{"compound": "Ti2ZrV2N5", "space_group": "Cm", "method": "GGA-PBE", "average DOS within approximately ±0.2 eV of the Fermi level [states/eV per atom]": 0.618}
{"compound": "NbCuO3", "space_group": "R-3c", "system": "-3.6% uniaxial strain along [1-100]", "method": "LDA", "calculated smallest direct gap [eV]": 0.446, "measured": "unstrained NbCuO3 (C2/m): smallest direct gap 2.09 eV (powder, diffuse reflectance)"}
{"compound": "AlScO3", "space_group": "R3c", "method": "r²SCAN", "orientationally averaged effective hole mass (harmonic average) [m_0]": 1.104}
{"compound": "O3-CoNaO2", "space_group": "R-3m", "method": "GGA-PBEsol", "volume per atom [A^3/atom]": 9}